Simulation summary

- CeAu₆Si₂ (P4/mmm, tetragonal): hybrid DFT (HSE06) (remark: doubtful: the run may have ended in a false, metastable or unconverged electronic or spin state) atomic volume 18.3 Å³/atom
- Cu3Ga (Fm-3m): DFT-PBEsol density of states within about 0.2 eV of the Fermi energy 0.267 states/eV per atom, mean Fermi velocity ⟨v$_{F}$⟩ 11.73 10⁵ m/s, C11 157.2 GPa, C12 157.4 GPa, C44 104.5 GPa
- KGa$_{6}$ (Pm$\bar{3}$m, #221): hybrid DFT (HSE06) atomic volume 31.5 Å³/atom
- LuAgOSe (P4/nmm): DFT (LDA) average electron effective mass 0.15 m_e
- α-bismuth ferrite, +2% biaxial strain in the (11-20) plane: hybrid DFT (HSE06) lattice parameter along the a axis 5.646 angstrom, cell parameter along the c axis 14.26 angstrom, density 8.046 g/cc, avg. NN distance r$_{NN}$ 1.994 angstrom, shortest Bi nearest-neighbour distance 2.197 angstrom, distance from Bi to its farthest first-shell neighbor 2.649 angstrom [expt.: unstrained BiFeO3 (R3c): density = 8.31 g/cm³ (polycrystal, pycnometer); unstrained BiFeO3 (rhombohedral R3c perovskite): a = 5.58, c = 13.9 Å (298 K, hexagonal axes)]
- monoclinic AgCNS: CAM-B3LYP calculated bandgap energy 6.48 eV [expt.: AgCNS (C2/c): band gap = 3.4 eV (powder, nanostructure, diffuse reflectance)]
- Hg$_{2}$SnS$_{2}$Te (P3m1, #156): DFT-PBEsol calculated bandgap energy 0.00 eV
- rhombohedral ScCuO$_{2}$: hybrid DFT (HSE06) atomic volume 12.9 Å³/atom [expt.: volume = 12.75 Å³/atom (diffraction)]